CaHfMn4Si4 [C2/m] by PBEsol -> magnetic moment 0.67 Bohr magnetons per atom
Pt1 S2 Se2 V1 [P-3m1], -1.6% biaxial strain in the (0001) plane by PBE+D3(BJ) -> magnetic moment 0.18 Bohr magnetons per atom
Ag2 Al3 Co1 [P3m1] by PBE -> magnetic moment 0.09 Bohr magnetons per atom
Hf2 O8 V1 W1 [Cmmm], +2% biaxial strain in the (100) plane, other dimensions held by LDA -> magnetic moment 0.25 Bohr magnetons per atom
cubic BaFeO3 [Pm-3m], +1% biaxial strain in the (001) plane by PBE -> magnetic moment 0.70 Bohr magnetons per atom; vs lab value: unstrained BaFeO3 (cubic perovskite, Pm-3m): saturation moment per atom 0.7 μB (powder, in a saturating field, magnetisation)
nickel (Ni), spins ferromagnetic by PBE -> magnetic moment 0.62 Bohr magnetons per atom; vs lab value: Ni (fcc, Fm-3m): saturation moment per atom 0.606 μB (0 K)
NaFeO2 [C2/m], +1.5% biaxial strain in the (001) plane, other dimensions held by PBE -> magnetic moment 0.00 Bohr magnetons per atom; vs lab value: unstrained NaFeO2 (R-3m): saturation moment per atom 1.25 μB (in a saturating field, pulsed-field magnetization to 25 T)
Co1 F4 Ni1 [Cmmm] by LAK -> magnetic moment 0.17 Bohr magnetons per atom
manganese monoxide (MnO) [R-3m], -1.5% biaxial strain in the (0001) plane, other dimensions held by PBEsol -> magnetic moment 0.00 Bohr magnetons per atom
TiVO4 [P-421m], +1.5% uniaxial strain along [110] by PBEsol -> magnetic moment 0.17 Bohr magnetons per atom
Cd1 Cu1 O3 Zn1 [Imm2] by PBE -> magnetic moment 0.17 Bohr magnetons per atom
Ca1 Mn1 O2 [C2/m] by BLYP -> magnetic moment 0.00 Bohr magnetons per atom
Bi1 Co3 In1 S2 [R-3m], -3% biaxial strain in the (0001) plane by PBE -> magnetic moment 0.13 Bohr magnetons per atom
tetrataenite (NiFe) by PBE -> magnetic moment 1.67 Bohr magnetons per atom; vs lab value: Fe0.5Ni0.5 (alloy, Fm-3m): saturation moment per atom 1.65 μB (magnetisation)
Cr1 Ir3 [Pm-3m] by LDA -> magnetic moment 0.26 Bohr magnetons per atom
Bi2 Mn1 Se4 [R-3m] by TPSS -> magnetic moment 0.71 Bohr magnetons per atom